Within HSE03, SnTiS4 in I-4, #82 (uniaxial [001] strain of -1.5%) is found to have a computed minimum vertical band gap of 2.086 eV.
Within PBE, CdIn2Se2Te2 in C2 (+1.5% uniaxial strain along [100]) is found to have a direction-averaged hole mass m_h (harmonic mean) of 0.209 m_e, a strain energy of 0.850 meV atom⁻¹ and a uniaxial stress σ (positive in tension) of 0.616 GPa.
Within MACE-MPA-0 (machine-learned potential), GaInN2 in P3m1, #156 is found to have a volume of 14 Å3/atom.
Within r2SCAN, ZnGeAs2 in P-4m2, #115 is found to have a volume of 22 Å3/atom. In experiments on ZnGeAs2 (I-42d), the volume is 22.40 Å³/atom (diffraction).
Within r2SCAN, alpha-Ta5Si3 in I4/mcm, #140 (+1% (110) biaxial strain) is found to have a volume of 16 Å3/atom. Measurements on unstrained Ta5Si3 (I4/mcm) find a volume of 15.76 Å³/atom (diffraction).
Within PBE, half-Heusler MnNiSb is found to have a volume of 17 Å3/atom. In the lab, it shows a volume of 17.23 Å³/atom (diffraction).
SnHfSi2O8 in I-4m2, #119 (+2% (110) biaxial strain) was studied in PBE, where its unit-cell parameter a equals 6.618 Å, its unit cell dimension c equals 6.187 Å, its theoretical density equals 5.906 g/cc, its average nearest-neighbor distance ⟨d_NN⟩ equals 1.740 Å, its shortest Sn–neighbor distance in the first coordination shell equals 2.136 Å and its d_max from Sn to its first coordination shell equals 2.328 Å.
Ga2NP in R3m was studied in CHGNet 0.3.0 (machine-learned potential), where its volume equals 16 Å3/atom.
Within r2SCAN+rVV10, Ru2TaTi in P2/m, #10 (fixed TiTaAl2 cell) is found to have a DOS near E_F (about ±0.2 eV) of 0.995 states/eV per atom and an average Fermi velocity of 3.175 10⁵ m/s.
Zr2SrBaO6 in R3m, #160 was studied in rigid-ion Morse (force field) (remark: doubtful), where its volume equals 15 Å3/atom.
Within revPBE, NbO2 in Pa-3, #205 is found to have a DOS near E_F (about ±0.4 eV) of 0.764 states/eV per atom.
Within PBEsol, MoCrTaC3 in P3m1, #156 (+1% (0001) biaxial strain) is found to have a DOS near E_F (about ±0.2 eV) of 0.455 states/eV per atom, a spin polarisation in the vicinity of the Fermi level of -4.06 % and a maximum local spin moment of 1.766 μB.
AuO2 in Cmcm, #63 was studied in PBE+D3(BJ), where its theoretical density equals 9.105 g/cc and its mean bond length between the Au site and its 6 nearest neighbours equals 2.253 Å.
Ru3Rh2Al5 in P4/mmm was studied in PBE, where its computed energy gap equals 0.0 eV.
MnLi2O2 in Immm, #71 was studied in MACE-MPA-0 (machine-learned potential) (remark: not the ground state; doubtful: it relaxed to a cell whose proportions differ from the given one's by over 8%), where its volume equals 11 Å3/atom. When MnLi2O2 (P-3m1) is measured, the volume is 9.38 Å³/atom (diffraction).
A sheet of NbReS4 was studied in LDA, where its EA equals 4.6 eV.